{"formula": "Ag2CaGe2", "sg": "I4/mmm", "xc": "PET-MAD-S 1.6 (machine-learned potential)", "remark": "without LO-TO splitting", "highest Γ-point phonon frequency [cm-1]": 264}
{"formula": "Zr3ScO", "sg": "Pm-3m", "xc": "r2SCAN", "remark": "without LO-TO splitting", "highest Γ-point phonon frequency [cm-1]": 443}
{"formula": "Cu2ScLuO2S2", "sg": "P4mm", "xc": "r2SCAN", "remark": "without LO-TO splitting", "highest Γ-point phonon frequency [cm-1]": 584}
{"formula": "Ta5Ru", "sg": "Cmmm", "case": "+3% uniaxial strain along [100]", "xc": "PET-OMat-S (machine-learned potential)", "remark": "without LO-TO splitting", "highest Γ-point phonon frequency [cm-1]": 191}
{"formula": "In3PSb2", "sg": "Pmm2", "xc": "PET-OMat-S (machine-learned potential)", "remark": "without LO-TO splitting", "highest Γ-point phonon frequency [cm-1]": 285}
{"formula": "Sb2AsS2", "sg": "C2/m", "case": "at 3 GPa", "xc": "rVV10", "remark": "without LO-TO splitting", "highest Γ-point phonon frequency [cm-1]": 302}
{"formula": "ZrSc3O", "sg": "Pm-3m", "xc": "PBEsol", "remark": "without LO-TO splitting", "highest Γ-point phonon frequency [cm-1]": 356}
{"formula": "C15 Co2Nb", "xc": "HSE06", "remark": "without LO-TO splitting", "highest Γ-point phonon frequency [cm-1]": 386}
{"formula": "Sn2S3Te", "sg": "P3m1", "xc": "rVV10", "remark": "without LO-TO splitting", "highest Γ-point phonon frequency [cm-1]": 303}
{"formula": "Zn4CdSTe4", "sg": "I-4", "xc": "r2SCAN", "remark": "without LO-TO splitting", "highest Γ-point phonon frequency [cm-1]": 277}
{"formula": "LaTi2Ni", "sg": "P4/mmm", "case": "on the lattice of LaSc2Ni", "xc": "PET-OMat-S (machine-learned potential)", "remark": "without LO-TO splitting", "highest Γ-point phonon frequency [cm-1]": 166}
{"formula": "Zr3NbSi2C2", "sg": "P3m1", "xc": "PET-OMat-S (machine-learned potential)", "remark": "without LO-TO splitting", "highest Γ-point phonon frequency [cm-1]": 575}
{"formula": "rock-salt ZnO", "sg": "Fm-3m", "case": "-1% uniaxial strain along [111]", "experimental value": "unstrained ZnO (P63mc): highest zone-centre phonon = 551.7 cm⁻¹ (single crystal, 10 K, inelastic neutron scattering)", "xc": "PBEsol", "remark": "without LO-TO splitting", "highest Γ-point phonon frequency [cm-1]": 241}
{"formula": "TiIrRuSn", "sg": "I-4m2", "xc": "r2SCAN", "remark": "without LO-TO splitting", "highest Γ-point phonon frequency [cm-1]": 246}
{"formula": "AuScMg2", "sg": "F-43m", "xc": "PBEsol", "remark": "without LO-TO splitting", "highest Γ-point phonon frequency [cm-1]": 284}
{"formula": "LaIrZn", "sg": "P-6m2", "case": "+2.4% uniaxial strain along [1-100]", "xc": "HSE06", "remark": "without LO-TO splitting", "highest Γ-point phonon frequency [cm-1]": 223}